[optB88-vdW] YAg (Pm-3m): density of states within about 0.2 eV of the Fermi level = 0.663 states/eV per atom, mean Fermi velocity = 5.358 10⁵ m/s, shear modulus (Hill average) = 29.29 GPa, Young's modulus (Hill average) = 77.32 GPa, elastic constant C11 = 101.4 GPa, elastic constant C12 = 56.49 GPa [lab value: C11 102.4 GPa (300 K, experiment quoted from Morris et al. 2004), C12 54 GPa (300 K, experiment quoted from Morris et al. 2004)]
[GFN1-xTB (tight binding)] Al4P2AsSb (P-42m) (remark: without LO-TO splitting): highest zone-center phonon frequency = 392 cm⁻¹
[revPBE] tellurium (Te) (C2/m): mean Fermi velocity = 5.976 10⁵ m/s
[DFT (PBE)] In5AlN4P2 (Cm), +3.6% uniaxial strain along [100]: volume = 18.2 Å³ per atom